CaCoPtSi₂ (I-4m2) / HSE06 (remark: doubtful) / Hill-averaged shear modulus GH 62.15 GPa / polycrystalline Young's modulus (Hill) 155.7 GPa / elastic stiffness c11 195.0 GPa / elastic stiffness c12 32.55 GPa / elastic stiffness c13 75.91 GPa / elastic stiffness c33 190.3 GPa
Bi₃SbV₄O₁₆ (P2), +1.6% isotropic strain within the (100) plane / revM06 / calculated min. direct gap 4.885 eV
Ta4VW (Pmma) / GGA-PBEsol / average volume per atom 16.6 A^3/atom
Zr₆C (P-31m) / r²SCAN / average volume per atom 21.3 A^3/atom
Cu₂Co₂TeO₆ (C2/m) / LDA+U / max. atomic spin moment ms 2.619 μ_B
AuIn2 (Fm-3m), +3% biaxial strain in the (110) plane, other dimensions held / r²SCAN / average distance from each atom to its closest neighbor 2.889 Å / shortest In–X distance (X in the first shell) 2.889 Å / longest center-to-vertex distance in the In coordination polyhedron 2.920 Å
Zr₃Co₃Zn₂Hg (Amm2) / HISS / density of electronic states g(E) within roughly 0.4 eV on either side of the Fermi level 0.374 states/eV per atom / spin polarisation near the Fermi level 20.13 % / max. atomic spin moment ms 1.840 μ_B
In4GeTe3 (I4/mmm) / GGA-PBEsol / average volume per atom 27.6 A^3/atom
PbZn5Se4Te2 (P3m1), on the lattice of PbCd5Se4Te2 / B3LYP (remark: doubtful: a control may not isolate what it is meant to, or may not be quite as described) / calculated Eg 0.64 eV
SrSbS₄ (P-1), biaxially strained by +3% in the (001) plane, cell otherwise fixed / GGA-PBEsol / ΔE vs. the undeformed cell 7.124 meV/atom / ⟨σ∥⟩ (tension positive) 1.359 GPa
Sc₅Co₄Pb (P4/mmm) / GGA-PBEsol / Hill-averaged shear modulus GH 40.84 GPa / polycrystalline Young's modulus (Hill) 107.2 GPa / elastic stiffness c11 189.2 GPa / elastic stiffness c12 63.98 GPa / elastic stiffness c13 53.93 GPa / elastic stiffness c33 144.0 GPa
XeF2 (I4/mmm), at 4 GPa / HSE06+BSE / electron–hole binding energy of the lowest direct excitonic state 2.255 eV / photon energy of the first optically allowed exciton resonance 3.429 eV
CuCo₂Sn₂ (Pmma), +0.8% isotropic strain within the (100) plane / r²SCAN / density of electronic states g(E) within roughly 0.2 eV on either side of the Fermi level 0.523 states/eV per atom / spin polarisation near the Fermi level -16.33 % / max. atomic spin moment ms 0.925 μ_B
Ba₂FeNbO₆ (BFN) (Fm-3m) / r²SCAN / max. atomic spin moment ms 4.120 μ_B / relative energy vs. the P4/mmm polymorph -33.65 meV/atom
PdAgCuS₄ (Imma), 3 GPa / r²SCAN / a-axis lattice constant 6.617 Å / unit-cell parameter b 7.017 Å / lattice parameter c 10.87 Å / volumetric mass density 5.344 g/cm³ / average distance from each atom to its closest neighbor 2.333 Å / shortest Ag–X distance (X in the first shell) 2.410 Å
WFeCo₆ (P4/mmm) / GGA-PBEsol (remark: not the ground state) / polycrystalline shear wave velocity 3.695 km s⁻¹ / θD from elastic constants 554.7 K
Bi₅SiS₅ (C2/m) / LDA / formation energy from the elements -0.22 eV/atom
RuNi₃Cu₄ (P-4m2) / GGA-PBEsol / K0 194 GPa
CsKNH5 (Cm) / GGA-PBEsol / average volume per atom 17.3 A^3/atom
Hf₅RhRu₄ (P4/mmm), biaxially strained by +2% in the (001) plane, cell otherwise fixed / GGA-PBEsol (remark: doubtful) / density of electronic states g(E) within roughly 0.2 eV on either side of the Fermi level 0.399 states/eV per atom
WZrTe4 (Cmm2) / vdW-DF (remark: doubtful: it includes the strain energy of another functional's geometry) / formation energy from the elements -0.26 eV/atom
ScCr₅ (C2/m), lattice parameters set to ScMo₅ values / r²SCAN (remark: doubtful) / isotropic aggregate VP 4.437 km s⁻¹ / polycrystalline shear wave velocity 2.614 km s⁻¹ / θD from elastic constants 340.5 K
MnNi₂Al₃ (P4/mmm) / GGA-PBEsol / average volume per atom 12.0 A^3/atom
SrTiO₃ (STO) (I4/m) / WC / calculated min. direct gap 2.924 eV [measured: SrTiO3 (cubic perovskite, Pm-3m): smallest direct gap = 3.77 eV (single crystal, 300 K, spectroscopic ellipsometry)]
ordered Hf₀.₅Ti₁.₅N (P4mm) / RPA@r²SCAN / formation energy from the elements -1.23 eV/atom
YCr₂Si₂ (I4/mmm), biaxially strained by +2% in the (001) plane, cell otherwise fixed / PET-OMat-S (machine-learned potential) / ΔE vs. the undeformed cell 8.073 meV/atom / ⟨σ∥⟩ (tension positive) 3.828 GPa
BaSr3Au4Si4 (C2/m) / r²SCAN / density of electronic states g(E) within roughly 0.4 eV on either side of the Fermi level 0.585 states/eV per atom
CoPtTi₂Si₄ (Pm) / vdW-DF-cx / average volume per atom 14.2 A^3/atom
NaLaTi2O6 (P4/mmm), +1% biaxial strain in the (100) plane / GGA-PBEsol / ΔE vs. the undeformed cell 2.598 meV/atom / ⟨σ∥⟩ (tension positive) 3.825 GPa
Ir₂PdSi₂ (P4/mbm), lattice parameters set to Co₂PdSi₂ values / GGA-PBEsol / density of electronic states g(E) within roughly 0.2 eV on either side of the Fermi level 0.273 states/eV per atom
CoNiAl₁₂ (P-1) / r²SCAN (remark: doubtful) / longest center-to-vertex distance in the Al coordination polyhedron 2.983 Å
TaP (tantalum phosphide) (Fm-3m) / r²SCAN / volumetric mass density 10.96 g/cm³ / average distance from each atom to its closest neighbor 2.523 Å / a-axis lattice constant 5.046 Å / shortest Ta–X distance (X any atom) 2.523 Å [measured: TaP (NbAs type, I41md): density = 10.9 g/cm³]